Simulation summary

Within r²SCAN, CaZnO2 in R-3m (R-3m-type order, 25% pairs of dissimilar atoms) is found to have a volume of 11.6 Å³ per atom.
Within MACE-MPA-0 (machine-learned potential), YAlN2 in P4/mmm is found to have a shear modulus (Hill average) of 111.4 GPa, a Young's modulus (Hill average) of 273.9 GPa, an elastic constant C11 of 343.3 GPa, an elastic constant C12 of 68.71 GPa, an elastic constant C13 of 101.7 GPa and an elastic constant C33 of 287.6 GPa.
ScYAl2O6 in P4/mmm was studied in PBEsol, where its mean electron mass equals 0.66 electron masses.
Within PET-OMat-S (machine-learned potential), K5CuSb2 in R-3m is found to have a volume of 36.8 Å³ per atom.
PbZrO2Se in P4/mmm (under 2.5 GPa pressure) was studied in optB88-vdW, where its hole mass (harmonic mean over directions) equals 0.168 m_e.
Si3GeO8 in C2 was studied in SevenNet-l3i5 (machine-learned potential), where its volume equals 15.4 Å³ per atom.
GaAl2As3 in P3m1 ((11-20) in-plane biaxial strain of +1%) was studied in PET-OMAD-S (machine-learned potential), where its volume equals 23.2 Å³ per atom.
Pb2SSe in C2/m ((001) in-plane biaxial strain of +2%) was studied in r²SCAN, where its theoretical band gap equals 0.54 eV. When unstrained PbS0.5Se0.5 (alloy, Fm-3m) is measured, the band gap is 0.33 eV (300 K).
Mg2ZnO3 in P-3m1 was studied in GW (G0W0 from PBE), where its theoretical smallest direct gap equals 5.642 eV.
Within PET-MAD-S 1.6+D3(BJ) (machine-learned potential), Cd2SeTe in R3m ((0001) in-plane biaxial strain of -2%) is found to have a lowest optical phonon at the zone centre (negative if imaginary) of 31.46 cm⁻¹.
Within PBEsol, YPbPS in P4/mmm is found to have a density of states within about 0.2 eV of the Fermi level of 0.057 states/eV per atom.
CuPt-ordered InGaP2 in R3m was studied in r²SCAN, where its theoretical band gap equals 1.12 eV. In the lab, it shows a band gap of 1.85 eV (CuPt-ordered, 298 K, ordered alloy, smallest gap observed).
Sr3Ru2SnO9 in Cmmm (ε_biax = +1.5% in the (001) plane, all other strains zero) was studied in PBEsol, where its net moment equals 0.27 μB per atom.
Within PBEsol, GaInPSb in R3m is found to have a volume of 26.9 Å³ per atom.
Within r²SCAN, Hf3TaTi2N6 in C2/m ((001) in-plane biaxial strain of -1.5%) is found to have a longest distance from Hf to its first shell of neighbours of 2.217 Å and a strain normal to the (001) plane of 1.035 %.
Within LDA+SOC, NbSi4CGe4 in R3m (remark: doubtful: it includes the strain energy of another functional's geometry) is found to have an energy of formation of 0.37 eV per atom.
Within LDA, Ba2OS in R-3m is found to have a volume of 25.2 Å³ per atom.
Within MACE-MPA-0 (machine-learned potential), Ag3Zn3Ga2 in P-6m2 is found to have a bulk modulus of 68 GPa.
Within rigid-ion Morse (force field), BaSrSnTiO6 in Pmmm (+1% uniaxial deformation along [001]) is found to have a volume of 13.2 Å³ per atom.
In2Ga3N5 in R3m was studied in GFN1-xTB (tight binding), where its volume equals 14.5 Å³ per atom.
Mg2CdZnSe4 in R-3m was studied in RPBE, where its mean electron mass equals 0.22 electron masses.
CdSn2ZnO4 in Imm2 (under 3 GPa pressure) was studied in r2SCAN+D3(BJ), where its longest distance from Zn to its first shell of neighbours equals 2.010 Å and its change in volume equals -7.218 %.
1T-TiTe2 in P-3m1 was studied in LDA, where its energy of formation equals -0.74 eV per atom. Experiment gives it a formation enthalpy of -50.9 kcal/mol, or -0.736 eV/atom.
PbTiO3 in P4mm (+3.6% biaxial strain in the (100) plane) was studied in LDA (remark: without LO-TO splitting), where its top optical phonon equals 666 cm⁻¹. When unstrained PbTiO3 (tetragonal, P4mm) is measured, the highest zone-centre phonon is 794 cm⁻¹ (single crystal, A1(LO3) mode, Raman).